Calculated properties

tetragonal AlNi5Mn (#123) / HSE12 (remark: not the ground state; doubtful: it relaxed to a cell whose proportions differ from the given one's by over 8%) / V/N 12.8 Å^3/atom
monoclinic PtTi2Se6 (#12), at p = 6 GPa / r2SCAN+rVV10 / density of states N(E) averaged over approximately EF ± 0.2 eV 0.133 states/eV per atom
ZrRuSi (Pnma) / PBEsol / formation enthalpy -0.96 eV per atom
rhombohedral PbGe3Te4 (#160), at p = 1 GPa / HSE06 / theoretical energy gap 0.83 eV
tetragonal Na2HCl (#123) / r²SCAN / elastic tensor component C13 9.89 GPa / elastic tensor component C33 56.38 GPa / elastic tensor component C44 14.34 GPa / VRH Poisson's ratio 0.219 / aggregate compressional wave velocity VP 5.293 km/s / transverse elastic wave velocity in the polycrystal 3.176 km/s
C12H8Br2CuN4 (P-1) / N12 (remark: doubtful: it includes the strain energy of another functional's geometry) / formation enthalpy 0.01 eV per atom
Ba2SrIrSe6 (Fm-3m) / HSE06 (remark: doubtful: a missing or small moment may come from starting with too little spin, or none) / theoretical energy gap 0.00 eV
monoclinic C16H28CuN2O2 (#15), (100) plane strained biaxially by -0.75% / r2SCAN+D3(BJ) (remark: doubtful) / harmonic mean of the directional hole effective masses 5.727 m₀
HgF (I4/mmm), at 1 GPa / evGW0@PBEsol / theoretical energy gap 3.12 eV
orthorhombic ZrHf2N (#65) / SCAN / formation enthalpy -1.09 eV per atom
trigonal V3S2Te4 (#156), constrained to the Nb3S2Te4 lattice / LDA / density of states N(E) averaged over approximately EF ± 0.2 eV 0.825 states/eV per atom / spin polarization near the Fermi level -13.20 % / highest spin moment of any atom 0.668 Bohr magnetons
36H-SiC (P3m1), +4.5% uniaxial strain along [0001] / HSE06 / unit-cell edge length a 3.064 Å / unit-cell edge length c 94.54 Å / ρ 3.119 g/cm3 / mean NN distance 1.892 Å / minimum first-shell coordination distance d_min of Si 1.891 Å / longest Si–X distance (X = first-shell neighbor) 1.960 Å [experiment: unstrained SiC (6H, P63mc): density = 3.21 g/cm³; unstrained SiC (P3m1): a = 3.078, c = 90.65 Å (diffraction)]